Simulation summary

Crystal & Space group & Case & observed & Functional & Result \\
\hline
Li1 Pd3 Pt2 & P4/mmm & - & - & r2SCAN & lattice constant a 2.762 Å; lattice constant c 11.34 Å; density 13.75 g/cm³; mean distance to the nearest neighbour 2.677 Å; mean distance from Li to its 12 nearest neighbours 2.648 Å \\
ordered Ga$_{0.5}$Al$_{0.5}$P$_{0.75}$Sb$_{0.25}$ & C2 & P = 3 GPa & - & HSE06 & lattice constant a 12.43 Å; lattice constant b 5.574 Å; lattice constant c 5.574 Å; density 3.925 g/cm³; mean distance to the nearest neighbour 2.377 Å; shortest distance from Sb to its first shell of neighbours 2.564 Å \\
ordered Cs$_{1.5}$Rb$_{0.5}$CuP & Pm & - & - & HSE06 & lattice constant a 6.387 Å; lattice constant b 6.307 Å; lattice constant c 6.940 Å; density 4.273 g/cm³; mean distance to the nearest neighbour 2.918 Å; β of the conventional cell 110.7 ° \\
BaSe3 & P-421m & at 1 GPa & BaSe3 (BaS3 type, P-421m) at ambient pressure: density = 5.52 g/cm³ (X-ray powder diffraction); BaSe3 (P-421m) at ambient pressure: a = 7.287, c = 4.252 Å (single crystal, single-crystal X-ray diffraction) & r2SCAN & lattice constant a 7.296 Å; lattice constant c 4.232 Å; density 5.517 g/cm³; mean distance to the nearest neighbour 2.621 Å; shortest distance from Ba to its first shell of neighbours 3.349 Å; longest distance from Ba to its first shell of neighbours 4.232 Å \\
Ba2 Cd2 Cu2 S5 & C2/m & -2% [001] uniaxial strain & - & r2SCAN & lattice constant a 14.71 Å; lattice constant b 4.114 Å; lattice constant c 9.021 Å; density 5.189 g/cm³; mean distance to the nearest neighbour 2.522 Å; shortest distance from Cu to its first shell of neighbours 2.279 Å \\
CrC (chromium monocarbide) & Fm$\bar{3}$m & - & a = 4.03 Å (NaCl type) & r2SCAN & lattice constant a 4.136 Å; density 6.008 g/cm³; mean distance to the nearest neighbour 2.068 Å; mean distance from Cr to its 6 nearest neighbours 2.068 Å \\
Pd1 Pt6 Ti1 & P4/mmm & biaxial ε$_{∥}$ = +1%, (001) plane & - & r2SCAN & lattice constant a 5.613 Å; lattice constant c 3.861 Å; density 18.09 g/cm³; mean distance to the nearest neighbour 2.755 Å; shortest distance from Ti to its first shell of neighbours 2.740 Å; longest distance from Ti to its first shell of neighbours 2.806 Å \\
InGaN2 & P-4m2 & - & - & r2SCAN & lattice constant a 3.345 Å; lattice constant c 4.798 Å; density 6.575 g/cm³; mean distance to the nearest neighbour 2.020 Å; shortest distance from N to its first shell of neighbours 1.978 Å; longest distance from N to its first shell of neighbours 2.145 Å \\
MoGaOCl4 & C2 & - & - & rVV10 & lattice constant a 11.91 Å; lattice constant b 4.005 Å; lattice constant c 7.099 Å; density 3.345 g/cm³; mean distance to the nearest neighbour 2.276 Å; β of the conventional cell 108.5 ° \\
Sc$_{2}$O$_{2}$S (scandium oxysulfide) & P$\bar{3}$m1 & - & - & r2SCAN & lattice constant a 3.541 Å; lattice constant c 6.268 Å; density 3.757 g/cm³; mean distance to the nearest neighbour 2.233 Å; shortest distance from Sc to its first shell of neighbours 2.112 Å; longest distance from Sc to its first shell of neighbours 2.154 Å \\
Au2 Ba1 P4 & Fddd & - & a = 6.517, b = 8.867, c = 21.844 Å (293 K, diffraction, on the paper's own axes) & HSE06 & lattice constant a 6.399 Å; lattice constant b 9.111 Å; lattice constant c 22.49 Å; density 6.638 g/cm³; mean distance to the nearest neighbour 2.416 Å \\
Nb1 Ni1 Ti2 & Cmmm & - & - & r2SCAN & lattice constant a 4.367 Å; lattice constant b 4.368 Å; lattice constant c 6.437 Å; density 6.689 g/cm³; mean distance to the nearest neighbour 2.675 Å; mean distance from Nb to its 14 nearest neighbours 2.939 Å \\
Sn2 Y1 Zn1 & P4/nmm & biaxial ε$_{∥}$ = +0.5%, (001) plane & - & r2SCAN & lattice constant a 4.358 Å; lattice constant c 9.845 Å; density 6.958 g/cm³; mean distance to the nearest neighbour 2.956 Å; shortest distance from Sn to its first shell of neighbours 2.791 Å; longest distance from Sn to its first shell of neighbours 3.299 Å \\
NiAs-type chromium monotelluride & - & - & a = 3.989, c = 6.223 Å (NiAs type) & r2SCAN & lattice constant a 4.126 Å; lattice constant c 6.439 Å; density 6.282 g/cm³; mean distance to the nearest neighbour 2.875 Å \\
BCl3 & P63/m & at 1 GPa & BCl3 (BCl3 type, P63/m) at ambient pressure: a = 6.14, c = 6.603 Å (90 K); BCl3 (hexagonal, P63) at ambient pressure: density = 1.8 g/cm³ (calculated from crystal structure) & HSE06+D3 & lattice constant a 5.990 Å; lattice constant c 6.411 Å; density 1.953 g/cm³; mean distance to the nearest neighbour 1.730 Å; shortest distance from B to its first shell of neighbours 1.730 Å; longest distance from B to its first shell of neighbours 1.730 Å \\
B1 Br1 Cl1 I1 & P2$_{1}$/m & - & - & HSE06+D3 & lattice constant a 6.719 Å; lattice constant b 7.349 Å; lattice constant c 6.756 Å; density 2.869 g/cm³; mean distance to the nearest neighbour 1.867 Å; β of the conventional cell 118.6 ° \\
Mg1 Sc1 Zr2 & Pmm2 & - & - & r2SCAN & lattice constant a 3.244 Å; lattice constant b 4.412 Å; lattice constant c 6.542 Å; density 4.465 g/cm³; mean distance to the nearest neighbour 3.122 Å \\
rutile iridium oxide & - & -3% [001] uniaxial strain & unstrained IrO2 (rutile, P42/mnm): a = 4.49, c = 3.14 Å; unstrained IrO2 (tetragonal, P42/mnm): density = 11.72 g/cm³ & r2SCAN & lattice constant a 4.537 Å; lattice constant c 3.067 Å; density 11.79 g/cm³; mean distance to the nearest neighbour 1.958 Å; shortest distance from Ir to its first shell of neighbours 1.958 Å; longest distance from Ir to its first shell of neighbours 1.978 Å \\
Cd1 O6 Zn5 & Pmm2 & - & - & r2SCAN & lattice constant a 3.265 Å; lattice constant b 9.903 Å; lattice constant c 4.613 Å; density 5.960 g/cm³; mean distance to the nearest neighbour 1.986 Å \\
MgGeN$_{2}$ (magnesium germanium nitride) & R3m & +0.5% [0001] uniaxial strain & unstrained MgGeN2 (Pna21): density = 4.41 g/cm³ (X-ray density, X-ray powder diffraction) & r2SCAN & lattice constant a 3.196 Å; lattice constant c 16.23 Å; density 4.334 g/cm³; mean distance to the nearest neighbour 1.875 Å; shortest distance from Ge to its first shell of neighbours 1.758 Å; longest distance from Ge to its first shell of neighbours 1.758 Å \\
TaNbN & P-3m1 & - & - & r2SCAN & lattice constant a 3.099 Å; lattice constant c 9.741 Å; density 11.80 g/cm³; mean distance to the nearest neighbour 2.173 Å \\
Pt2CuAl & I4/mmm & - & - & r2SCAN & lattice constant a 4.001 Å; lattice constant c 6.876 Å; density 14.50 g/cm³; mean distance to the nearest neighbour 2.638 Å \\
Ge1 Se3 Sn2 & P3m1 & biaxial ε$_{∥}$ = -1.6%, (11$\bar{2}$0) plane & - & PBEsol & lattice constant a 4.069 Å; lattice constant c 9.981 Å; density 6.264 g/cm³; mean distance to the nearest neighbour 2.844 Å; shortest distance from Ge to its first shell of neighbours 2.775 Å; longest distance from Ge to its first shell of neighbours 2.820 Å \\
chalcopyrite ZnSiAs2 & I-42d & at 1.5 GPa & ZnSiAs2 (chalcopyrite, I-42d) at ambient pressure: a = 5.61, c = 10.88 Å (298 K), density = 4.7 g/cm³ & r2SCAN & lattice constant a 5.571 Å; lattice constant c 10.86 Å; density 4.795 g/cm³; mean distance to the nearest neighbour 2.373 Å; shortest distance from Si to its first shell of neighbours 2.353 Å; longest distance from Si to its first shell of neighbours 2.353 Å \\